r2SCAN run on angelellite (Fe₄As₂O₁₁) (remark: not the ground state) finished: a-axis length = 5.062 Å, lattice parameter b = 6.514 Å, cell parameter along the c axis = 6.618 Å [experimental value: a = 6.461, b = 6.594, c = 5.036 Å (X-ray diffraction, on the paper's own axes)]
LDA run on Hf3S3Se2Te [P3m1], neutral S-on-Te antisite, 36-atom cell, from the pure elements (remark: doubtful: it includes the strain energy of another functional's geometry) finished: formation enthalpy = -1.23 eV